DFT results

According to PBE, Mg2WMoO8 in C2 has a volume of 13.2 Å³ per atom.
At the r²SCAN+D3(BJ) level, a sheet of In2AsBi in P4mm (1 layer) shows a mean distance to the nearest neighbour of 2.841 Å, a height between the outermost atoms of 3.626 Å and a lattice constant a of 4.509 Å.
According to LDA, a two-dimensional structure of SnSSe in P63mc (1 layer) (remark: doubtful) has an electron affinity of 5.58 eV.
At the HSE06@PBE level, a sheet of In2TeSe in R3m (1 layer) shows a calculated smallest direct gap of 1.779 eV.
According to PBE, a Bi(Sn) center (next to 3 S and 3 Se) in Pb3Sn2S4Se in Cm (1 in 6) has a lattice constant a of 7.313 Å, a lattice constant b of 4.183 Å, a lattice constant c of 17.75 Å, a mean distance from the doped site to its 6 nearest neighbours of 2.935 Å and a change in volume per atom of 0.167 %.
At the LAK level, Cs3SbAsI9 in P3m1 shows a hole mass (harmonic mean over directions) of 0.985 m_e.
According to optB88-vdW, Mg4SiGe in P4/mmm has a volume of 21.9 Å³ per atom.
According to PBE, the CaMgO4(001) surface in P21/c (5.2 Å film) has an electron affinity of 1.30 eV.
At the PBE level, AlAs shows a shear modulus (Hill average) of 39.73 GPa, a Young's modulus (Hill average) of 99.63 GPa, an elastic constant C11 of 104.0 GPa, an elastic constant C12 of 49.20 GPa and an elastic constant C44 of 50.94 GPa. Experiment gives AlAs (F-43m) a shear modulus of 42.4 GPa, a Young's modulus of 116 GPa, a C11 of 119.3 GPa (zinc blende, 300 K), a C12 of 57.5 GPa (zincblende) and a C44 of 59.5 GPa (zinc blende, 300 K).
According to HSE06@PBE, the GaAl2AsSb2(11-20) surface in P3m1 (8.6 Å film) has an ionization potential of 5.20 eV.
At the PBE+D3(BJ) level, the (100) surface of In2AsSb in Pmn21 (4.5 Å film) (remark: doubtful: it includes the strain energy of another functional's geometry) shows a surface energy of 0.48 J/m².
According to BLYP, the (010) surface of Pt3Au2Ag in Amm2 (6.9 Å film) has a work function of 4.55 eV.
According to PBE, the VMoNi4(110) surface in C2/m (7.4 Å film) has a work function of 4.58 eV.
According to PBEsol, GeSiN2O in P21 has a lattice constant a of 5.372 Å, a lattice constant b of 4.987 Å and a lattice constant c of 5.390 Å.
At the PBE+D3(BJ) level, a neutral O interstitial in MgSn3Zn2O6 in Pm (24-atom cell) shows a largest shift of a host atom of 1.713 Å.
According to PET-OMat-S (machine-learned potential), the Ni2Ge(001) surface in Pnma (10.9 Å film) has a surface energy of 1.62 J/m².
At the PBEsol level, Cd8Se3STe4 in P3m1 shows a density of 5.676 g/cm³, a mean distance to the nearest neighbour of 2.649 Å, a lattice constant a of 8.850 Å, a lattice constant c of 7.240 Å, a mean distance from Se to its 4 nearest neighbours of 2.674 Å and a mean distance from S to its 4 nearest neighbours of 2.576 Å.
At the PBE+D3(BJ) level, the CuTlSe2(110) surface in I-42d (8.3 Å film) (remark: doubtful: it includes the strain energy of another functional's geometry) shows a surface energy of 0.50 J/m².
At the r2SCAN level, a S(Br) center in YBi2O4Br in P4/mmm (1 in 4) shows a net spin moment of the cell of 1 μB and a largest spin moment on one atom of 0.658 μB.
At the HSE06@PBE level, a sheet of GaS shows a calculated widest gap near the Fermi level of 3.305 eV and a calculated gap between filled and empty levels of 3.305 eV.
According to PBE, Ni6TlAlN2 in P4/mmm has a density of states within about 0.4 eV of the Fermi level of 0.613 states/eV per atom.
At the r²SCAN+D3(BJ) level, a two-dimensional structure of CdI2-type TiTe2 (1 layer) shows a mean distance to the nearest neighbour of 2.769 Å, a height between the outermost atoms of 3.434 Å and a lattice constant a of 3.762 Å.
According to PBE+D3(BJ), a sheet of Hf4Se3S5 in Cm (1 layer) has an electron affinity of 5.15 eV.
At the LDA level, MgCdZn4O6 in Cm shows a hole mass (harmonic mean over directions) of 0.532 m_e.
At the PBE level, PtSn4 in Ccce shows a lattice constant a of 6.541 Å, a lattice constant b of 11.59 Å, a lattice constant c of 6.536 Å, a density of 8.980 g/cm³, a mean distance to the nearest neighbour of 2.835 Å and a shortest distance between two atoms of 2.835 Å. Experiment gives it a = 6.419 Å (298 K, Bond X-ray diffractometry, on the paper's own axes).
At the RPBE level, the (111) surface of fluorite-type PtAl2 in Fm-3m (13.6 Å film) shows a work function of 4.05 eV.
According to PET-OMAD-S (machine-learned potential), a neutral Al vacancy (next to 2 Ag, 2 Al, 3 Cu and 3 Ir) in Ir2AgCu2Al5 in Cm (30-atom cell, from the pure elements) has a formation energy of 2.27 eV.
At the PBE level, the (001) surface of rock-salt ZrC in Fm-3m (9.3 Å film) shows a density of states within about 0.2 eV of the Fermi level of 0.154 states/eV per atom.
According to PBEsol, an Ag(i)[0] center in Ag2S in Cmcm (under -1% of biaxial strain in the (001) plane, 24-atom cell) has a calculated gap between filled and empty levels of 0.000 eV.
At the PBE level, a C(i)[0] center in body-centered tetragonal C (32-atom cell, from the pure elements) (remark: doubtful: it includes the strain energy of another functional's geometry) shows a formation energy of 10.44 eV.
According to PBEsol, the InAlP2(100) surface in P-4m2 (14.0 Å film) has an electron affinity of 4.47 eV.
According to MACE-MPA-0 (machine-learned potential), an O(i)[0] center in CuAu-type CuInSe2 (32-atom cell, from the pure elements) has a formation energy of -0.35 eV.